First-principles data

[MACE-MPA-0 (machine-learned potential)] HfSn2C3 (space group P3m1): bulk modulus = 126 GPa
[HSE06] Ca1 F6 Pd1 (space group Fm-3m): bulk modulus = 58 GPa
[PET-OMat-S (machine-learned potential)] Al4 As4 S1 Zn1 (space group R3m): bulk modulus = 66 GPa
[PBEsol] Li2 S1 Sc2 Se4 Zn1 (space group Cm): bulk modulus = 38 GPa
[PET-OMat-S (machine-learned potential)] Au2 V1 Zr5 (space group P-4m2) (remark: not the ground state): bulk modulus = 114 GPa
[PBEsol] Al2 Se5 (space group I4/m): bulk modulus = 27 GPa
[PET-OMAD-S (machine-learned potential)] A15 Mo: bulk modulus = 259 GPa; vs observed: Mo (bcc, Im-3m): bulk modulus 273 GPa (powder, 300 K, synchrotron XRD in diamond anvil cell)
[SevenNet-0 (machine-learned potential)] Ba1 N6 (space group Fddd): bulk modulus = 28 GPa; vs observed: Ba1 N6 (P21/m): bulk modulus 42 GPa